PBEsol gives substitutional As on the P site (As_P) (9-fold site) in MgRh6P4 (P-6m2) (1 in 12) a unit cell dimension a of 7.037 Å, a c lattice constant of 3.506 Å, a doped-site bond distance d_avg, averaged over the 9 nearest neighbours of 2.507 Å and a change in average atomic volume of 0.918 %. rev-vdW-DF2 predicts that substitutional As on the Se site (As_Se) in ordered MoSe0.5Te1.5 (P3m1) (1 in 4) has a unit cell dimension a of 3.488 Å, a c lattice constant of 13.57 Å, a doped-site bond distance d_avg, averaged over the 3 nearest neighbours of 2.550 Å and a change in average atomic volume of -0.926 %. r2SCAN gives substitutional P on the Si site (P_Si) (site 1 of 3) in ordered Ge0.625Si0.375 (Cm) (16.7% P) a unit cell dimension a of 14.59 Å, a b lattice parameter of 3.929 Å, a c lattice constant of 6.846 Å, a doped-site bond distance d_avg, averaged over the 4 nearest neighbours of 2.420 Å and a change in average atomic volume of -0.042 %. PBEsol gives Ag substituting for Mg in Mg2Al5 (I4/mmm) (1 in 10) a unit cell dimension a of 2.893 Å, a c lattice constant of 29.30 Å, a doped-site bond distance d_avg, averaged over the 12 nearest neighbours of 2.917 Å and a change in average atomic volume of -0.909 %. LDA predicts that TaWN2 (P3m1) has a unit cell dimension a of 3.018 Å, a c lattice constant of 6.130 Å, a mass density of 13.49 g/cm^3, a mean distance to the closest neighbouring atom of 1.957 Å and a closest atom–atom distance of 1.943 Å. r2SCAN predicts that KAuS (Cmcm) has a unit cell dimension a of 6.318 Å, a b lattice parameter of 7.850 Å and a c lattice constant of 6.673 Å. In the lab, it shows a = 6.304, b = 7.85, c = 6.52 Å (diffraction, on the paper's own axes). PBEsol predicts that RuWO5 (Amm2) has a unit cell dimension a of 3.737 Å, a b lattice parameter of 3.899 Å, a c lattice constant of 12.30 Å, a mass density of 6.763 g/cm^3, a mean distance to the closest neighbouring atom of 1.880 Å and a closest atom–atom distance of 1.793 Å. PBE predicts that CaMgC4 (Cm) has a unit cell dimension a of 6.978 Å, a b lattice parameter of 3.676 Å, a c lattice constant of 6.961 Å, a mass density of 2.173 g/cm^3, a mean distance to the closest neighbouring atom of 1.631 Å and an angle between the a and c axes of the conventional cell of 105.8 deg. r2SCAN gives substitutional W on the Mo site (W_Mo) in sodium molybdate (I4_1/amd) (1 in 4) a unit cell dimension a of 6.406 Å, a c lattice constant of 9.065 Å and a change in average atomic volume of 0.263 %. r2SCAN predicts that substitutional N on the B site (N_B) (site 3 of 3) in Ta5B6 (Cmmm) (8.33% N) has a unit cell dimension a of 3.138 Å, a b lattice parameter of 23.32 Å, a c lattice constant of 3.239 Å, a doped-site bond distance d_avg, averaged over the 2 nearest neighbours of 2.083 Å and a change in average atomic volume of 1.274 %. rVV10 predicts that HfWS2Se2 (P3m1) has a unit cell dimension a of 3.455 Å and a c lattice constant of 12.70 Å. r2SCAN+D3(BJ) predicts that substitutional Br on the S site (Br_S) in Bi2Sb2STe5 (Pm) (1 in 4) has a unit cell dimension a of 7.411 Å, a b lattice parameter of 4.355 Å, a c lattice constant of 10.54 Å, a doped-site bond distance d_avg, averaged over the 3 nearest neighbours of 3.124 Å and a change in average atomic volume of 0.979 %.